CoIn6 (P4/mmm) by PBEsol => calculated band gap 0.0 eV
Ca1 F6 Li1 Lu1 (P3), +1.6% uniaxial strain parallel to [1-100] by RS-DDH => calculated band gap 12.4 eV
MgS2 (Pa-3) by HSE06@PBE => calculated band gap 3.5 eV
Al5 Co1 Ir4 (P4/mmm), +2.4% (001) biaxial strain by PBEsol => calculated band gap 0.0 eV
ordered GeSe0.6Te0.4 (C2/m), P = 1.5 GPa by GW (G0W0 from r2SCAN) (remark: doubtful: the gap is so narrow that the bands may be crossed or inverted) => calculated band gap 0.1 eV
Ca3 Ga3 O14 Sb1 Si2 (P321) by WC => calculated band gap 3.7 eV
C5 Nb2 Ta2 (Cm), -2.4% (001) biaxial strain by r2SCAN => calculated band gap 0.0 eV
Hf1 Sc1 Y2 Zn12 (P-6m2) by PBEsol => calculated band gap 0.0 eV
Mg2AsSb3 (Cmc21) by HSE06 => calculated band gap 0.4 eV
Mn1 S3 Sn1 (P21/m) by r2SCAN => calculated band gap 0.0 eV
AgSbS16F6 (C2/c), at 2 GPa by PBEsol => calculated band gap 2.2 eV
Pd1 S6 Ta2 (C2/m), biaxially strained by +3% in the (100) plane, cell otherwise fixed by HSE06+D3(BJ) => calculated band gap 0.6 eV [measured: Pd1 S6 Ta2 (C2/m): band gap 0.82 eV (nanostructure, 3 layers)]
Dy1 Ni2 Pb1 (Fm-3m) by HSE06 => calculated band gap 0.0 eV
C2 N2 S1 (Pbca), +1% (100) biaxial strain by GW (G0W0 from PBE) => calculated band gap 6.8 eV
Cl5 Sb1 (P21/c), P = 1 GPa by r2SCAN+D3(BJ) => calculated band gap 2.1 eV
Ag3Rh3Cu6Al4 (Cm) by HSE06 => calculated band gap 0.0 eV
Ba1 Nb5 O8 (P4/m) by HSE06 => calculated band gap 0.0 eV
Ru1 Si3 Zr2 (P63/mmc) by HSE06 => calculated band gap 0.0 eV
Al12 Nb1 Ti1 W2 (Pmmm), +1% uniaxial strain parallel to [100] by HSE06 => calculated band gap 0.0 eV
La2 Mg1 O6 V1 (R-3) by WC => calculated band gap 0.0 eV
PdSn4 (Ccce), +3% biaxial strain in the (001) plane by OFR2 => calculated band gap 0.0 eV
Au3 Cd1 (I4/mmm), +2% uniaxial strain parallel to [110] by r2SCAN => calculated band gap 0.0 eV
Al1 Ba1 F1 O4 Sr2 (I4/mcm), biaxially strained by -2.4% in the (110) plane, cell otherwise fixed by DD-PBE0 => calculated band gap 7.4 eV
Cl3 Co1 (C2/m) by r2SCAN => calculated band gap 1.3 eV